Simulation summary

| compound | space group | case | theory | remark | result | experiment |
|---|---|---|---|---|---|---|
| Sn4CGe3 | P-4m2 | - | r2SCAN+rVV10+SOC | - | ΔH_f 0.36 eV atom⁻¹ | - |
| BaLaAg2Sb2 | P-3m1 | - | r2SCAN meta-GGA | - | calculated E_g 0.00 eV | - |
| Cd2HgSSe2 | No. 156 | - | r2SCAN meta-GGA | - | ΔH_f -0.60 eV atom⁻¹ | - |
| AlIrLiTa | No. 216 | +4.5% biaxial strain in (001), no Poisson relaxation | DFT (PBEsol) | without LO-TO splitting | top zone-centre optical mode 416 1/cm | - |
| Co2LiSi | No. 225 | - | HISS | without LO-TO splitting | top zone-centre optical mode 581 1/cm | - |
| half-Heusler AsIrTi | - | under an applied pressure of 4 GPa | r2SCAN meta-GGA | without LO-TO splitting | top zone-centre optical mode 267 1/cm | - |
| CuS3ScSn | No. 11 | in the unit cell of YCuSnS3 | r2SCAN meta-GGA | - | calculated E_g 1.11 eV | - |
| anatase titanium(IV) oxide | No. 141 | uniaxially strained by +0.8% along [001] | PET-OMAD-S (machine-learned potential) | without LO-TO splitting | top zone-centre optical mode 616 1/cm | unstrained TiO2 (anatase, I41/amd): highest zone-centre phonon 639 cm⁻¹ (powder, Raman) |